DFT results

Calculations on InBF4 (space group Pnma) with r2SCAN yield a calculated band gap of 4.7 eV.

With r2SCAN, we obtain for La5Ru19Sb12 (space group P-62m) a calculated band gap of 0.0 eV.

Measurements on ZnSnO3 (R-3) find an optical gap of 3.7 eV (at an unstated temperature, by optical absorption). Calculations on ilmenite-type ZnSnO3 (space group R-3) with HSE06 yield a calculated band gap of 3.4 eV.

With HSE06, we obtain for Ca3In2Br8 (space group R-3m) a calculated band gap of 4.3 eV.

With r2SCAN, we obtain for Ba2UO2(PO4)2 (space group C2/m) a calculated band gap of 2.5 eV.

Calculations on Cs2HfO3 (space group Cmcm) with DD-RSH-CAM with spin-orbit coupling yield a calculated band gap of 7.1 eV.

With r2SCAN+rVV10, we obtain for RuHg7As16 (space group P1) a calculated band gap of 0.1 eV.

In the lab, BaZn2As2 (tetragonal ThCr2Si2-type (beta), I4/mmm) shows a band gap of 0.23 eV (ceramic, four-probe dc conductivity). Calculations on alpha-BaZn2As2 (space group Pnma) with HSE06 with spin-orbit coupling yield a calculated band gap of 0.7 eV.